Simulation summary

Ge7C (P-43m), arsenic at the carbon position, site fraction 1/4 by GGA-PBE → lattice parameter a 5.562 Å, average bond length at the dopant site (4 nearest neighbors) 2.597 Å, volume change per atom 4.226 %
MoWS2Se2 (P3m1), tellurium at the selenium position (next to 3 Mo), site fraction 1/8 by r²SCAN → calculated widest gap in the density of states around EF 0.639 eV, calculated energy of the lowest unoccupied state relative to the highest occupied state 0.639 eV; vs experiment: MoWS2Se2 (alloy, P63/mmc): optical gap 1.74 eV (nanostructure, UV-Vis absorbance)
Co2ZrSi2 (100) surface (I4/mmm), 3.7 Å slab by LDA (remark: doubtful: it includes the strain energy of another functional's geometry) → surface energy σ 2.8 J m-2
SrCaSbI (110) surface (P4/mmm), 6.6 Å slab by PBE+D4 → calculated electronic band gap 0.9 eV
Li2TaNbO6 (R3) by HSEsol (remark: doubtful: it includes the strain energy of another functional's geometry) → energy relative to the composition-weighted average of LiTaO3 and LiNbO3 in their R3c forms 2.129 meV atom⁻¹
PtNiGe2 (Pmn21), (100) surface, 3.6 Å film by GGA-PBEsol → electronic density of states near the Fermi level (within about 0.2 eV) 0.449 states/eV per atom
GeBi2Sb2Te7 (P3m1), lead at the bismuth position (site 1 of 2), site fraction 1/6 by rev-vdW-DF2 → substitution energy 0.1 eV
calcium selenate (I4_1/a), neutral selenium vacancy, 24-atom host supercell by HSEsol → calculated energy of the lowest unoccupied state relative to the highest occupied state 2.498 eV, net spin magnetic moment per cell 2 μB, largest single-site spin moment (m_max) 0.370 μB
LaAu (010) surface (Cmcm), 11.4 Å slab by GGA-PBEsol → workfunction 2.8 eV
Zr2Rh2BiSb (11-20) surface (R3m), 9.0 Å slab by GGA-PBE → CBM depth below vacuum 3.8 eV
wurtzite aluminum arsenide (11-20) surface, 10.0 Å slab by PET-OMat-S+D3(BJ) (machine-learned potential) → surface energy σ 0.9 J m-2
cesium calcium hydride (R-3m), lutetium at the calcium position, (111) biaxial strain ε∥ = -1% (ordered-cell indexing), 1 of 7 sublattice sites by GGA-PBEsol (remark: doubtful: it includes the strain energy of another functional's geometry) → substitution energy 0.1 eV
CsCl-type YCu by PET-MAD-S 1.6 (machine-learned potential) → formation energy from the elements -0.2 eV atom⁻¹; vs experiment: formation enthalpy -39 kJ/mol
Si5Ge11 (Pm) by r2SCAN+rVV10 → formation energy from the elements 0.0 eV atom⁻¹
CaCrF4 (I4/mcm) by r²SCAN → lattice parameter a 5.428 Å, cell length c 10.60 Å; vs experiment: a = 5.45, c = 10.62 Å (KBrF4 type)
β-cobalt (001) surface, 10.4 Å slab by GGA-PBE (remark: doubtful: it includes the strain energy of another functional's geometry) → surface energy σ 2.5 J m-2; vs experiment: Co (Fm-3m): mean surface energy 2.282 J/m² (high temperature, near melting point)
Ge4TeS3 (Pm-3m) by MS2 → mean atomic volume 21 Å³/atom
HfZrC2 (11-20) surface (R-3m), 8.3 Å slab by PET-OMat-S (machine-learned potential) → surface energy σ 3.2 J m-2
MnP-type platinum silicide (010) surface, 3.6 Å slab by GGA-PBE → electronic density of states near the Fermi level (within about 0.2 eV) 0.603 states/eV per atom
RuIr (Pmmn), (001) surface, 9.5 Å film by rev-vdW-DF2 (remark: doubtful: it includes the strain energy of another functional's geometry) → surface energy σ 4.1 J m-2
PtPdTe4 (001) surface (P2_1/c), 10.0 Å slab by GGA-PBE → workfunction 4.0 eV
orthorhombic NaO4Cl by GGA-PBE → static dielectric constant 6; vs experiment: static permittivity 5.76 (298 K, at 1 kHz)
Hf2ZrTiO8 (P-42m), neutral oxygen vacancy (4-fold site), supercell size: 24 atoms, reference: pure elements by SevenNet-l3i5+D3(BJ) (machine-learned potential) → formation energy 6.0 eV
Ru3Pt (100) surface (Imm2), 8.1 Å slab by GGA-PBE (remark: doubtful: it includes the strain energy of another functional's geometry) → surface energy σ 3.0 J m-2
2H-WSSe (P6_3mc), chlorine at the sulfur position, site fraction 1/8 by GGA-PBE (remark: doubtful) → net spin magnetic moment per cell 0.000 μB, largest single-site spin moment (m_max) 0.000 μB
monoclinic As2Se3 (P21/c), sheet, 1 layer by PBE0@PBE → calculated Eg^dir 3.515 eV; vs experiment: bulk As2Se3 (phase not stated): smallest direct gap 2.0 eV (single crystal, 300 K, optical absorption)
Ga2PSb (P-4m2), neutral gallium on the antimony site, (001) biaxial strain ε = +1%, 32-atom cell, relative to the pure elements by revPBE (remark: doubtful: it includes the strain energy of another functional's geometry) → formation energy 1.0 eV
tin (P6_3/mmc) by GGA-PBEsol → electronic density of states near the Fermi level (within about 0.4 eV) 0.099 states/eV per atom
Sr3Ca2O5 (C2/m) by rigid-ion Morse (force field) (remark: without LO-TO splitting) → highest Γ-point phonon frequency 499 1/cm
Si3Ge2C3 (Fmm2) by WC → G_VRH 116.5 GPa, E_VRH 280.8 GPa
rutile-type cobalt(II) fluoride by PBE+U → largest single-site spin moment (m_max) 2.764 μB; vs experiment: ordered moment 2.57 μB (for Co, at a low temperature)
B2 nickel monoaluminide (110) surface (Pm-3m), 12.3 Å slab by GGA-PBE → workfunction 4.8 eV; vs experiment: work function 4.81 eV (CsCl structure (B2), (110) face, photoemission low-energy cutoff)